Computed values

When Heusler MnCo2Ge(110) (film thickness 4.0 Å) is calculated with GGA-PBE, the work function Φ is 4.49 eV.

We ran PBE+D3(BJ) on alpha-BeI2 (space group Ibam, no. 72) and found that its cell volume per atom is 33.2 Å3/atom. Experiment gives it a volume of 34.29 Å³/atom (diffraction).

When Al1 In1 O3 (space group R32, no. 155) is calculated with GGA-PBE, the E_f is -2.16 eV atom⁻¹.

We ran GGA-PBE on Hg incorporated on the In sublattice (site 2 of 5) in ordered InAs0.6Sb0.4 (space group Cm, no. 8) (6.67% Hg substitution) and found that its unit-cell parameter a is 14.95 Å, its lattice constant b is 4.476 Å, its length of lattice vector c is 11.04 Å, its average distance from the dopant site to its 4 nearest neighbors is 2.702 Å and its change in cell volume per atom is -0.142 %.

When D022 CrNi3(100) (film thickness 6.9 Å) is calculated with GGA-PBEsol (remark: not the ground state), the average distance from each atom to its closest neighbor is 2.391 Å, the geometric slab thickness excluding atomic radii is 5.215 Å and the minimum interatomic distance is 2.357 Å.

When Hf2 O10 S1 Te1 (space group Pmc2_1, no. 26) is calculated with HSE06@PBE, the calculated band-gap energy is 3.39 eV.

When Sn incorporated on the Al sublattice in Al2 C3 Zr5 (space group R-3m, no. 166) (16.7% Sn substitution) is calculated with GGA-PBEsol, the unit-cell parameter a is 3.308 Å, the length of lattice vector c is 51.48 Å, the average distance from the dopant site to its 12 nearest neighbors is 3.186 Å and the change in cell volume per atom is 0.412 %.

We ran PBE+D4 on a neutral Te vacancy (site 3 of 5) in MgCd3HgTe5 (space group Imm2) (30-atom cell, from the pure elements) (remark: doubtful: it includes the strain energy of another functional's geometry) and found that its formation enthalpy is 3.01 eV.